crystal	space group	case	theory	remark	result	experimental value
FeGa3	P42/mnm	+2.4% biaxial strain in the (001) plane	DFT (PBEsol)	doubtful: the gap is so narrow that the bands may be inverted	conduction-band effective mass 0.99 mₑ	-
lithium tantalum niobium oxide (Li<sub>2</sub>TaNbO<sub>6</sub>)	C2, monoclinic	+3% uniaxial strain along [001]	PET-MAD-S 1.6 (machine-learned potential)	-	volume 12.2 Å³/atom	-
zirconium cobalt hydride (ZrCo<sub>2</sub>H<sub>4</sub>)	I4<sub>1</sub>/a, tetragonal	on the lattice of ZrV2H4	DFT (PBEsol)	-	net magnetic moment μ 0.37 μ_B/atom	-
wurtzite CdS	P63mc	-	DFT (r2SCAN)	-	a-axis lattice constant 4.168 Å; c 6.773 Å; theoretical density 4.709 g/cm^3; mean nearest-neighbor separation 2.547 Å	a = 4.136, c = 6.713 Å (hexagonal), density 4.82 g/cm³ (300 K)
ordered Ge<sub>0.25</sub>Sn<sub>0.75</sub>O	P4mm, tetragonal	on the lattice of CdSn3O4	DFT (r2SCAN)	-	harmonic average of the effective mass of holes over crystal directions 1.635 mₑ	-
niobium iron antimonide (NbFeSb)	F-43m, cubic	+4.5% shear strain between [001] and [110]	PET-OMat-S (machine-learned potential)	-	strain energy 7.387 meV per atom; shear stress component 2.967 GPa	-
Ni-Cu-Al compound NiCu<sub>2</sub>Al<sub>2</sub>	R3m, rhombohedral	-	SevenNet-l3i5 (machine-learned potential)	-	Hill-averaged shear modulus G<sub>H</sub> 46.43 GPa; Hill-averaged Young's modulus 126.3 GPa; C11 234.8 GPa; C12 144.2 GPa; C13 94.04 GPa; C33 228.8 GPa	-
MgSb2O6	Cmmm	-	PBEsol+D3(BJ)	doubtful: it includes the strain energy of another functional's geometry	formation energy -1.84 eV per atom	MgSb2O6 (bystromite (tetragonal), P42/mnm): formation enthalpy -1743 kJ/mol (powder, 298.15 K, high-temperature oxide melt solution calorimetry)
barium lead tin oxide (BaPbSn<sub>2</sub>O<sub>6</sub>)	P4/mmm, tetragonal	-	DFT (r2SCAN)	doubtful	harmonic average of the effective mass of holes over crystal directions 1.445 mₑ	-
Ti-Ta-Al compound Ti<sub>3</sub>TaAl<sub>8</sub>	Imm2, orthorhombic	-	vdW-DF-C09	doubtful: it includes the strain energy of another functional's geometry	formation energy -0.37 eV per atom	-
Ti	Im-3m	at 20 GPa	DFT (PBE)	-	volume 14.9 Å³/atom	Ti (Im-3m) at ambient pressure: volume 17.68 Å³/atom (298 K, diffraction)
ordered Hf<sub>0.5</sub>Zr<sub>0.5</sub>O<sub>2</sub>	P2<sub>1</sub>/m, monoclinic	-1.5% biaxial strain in the (010) plane	DFT (PBE)	-	longest center-to-vertex distance in the Hf coordination polyhedron 2.081 Å; lattice strain perpendicular to the (010) planes 1.203 %	-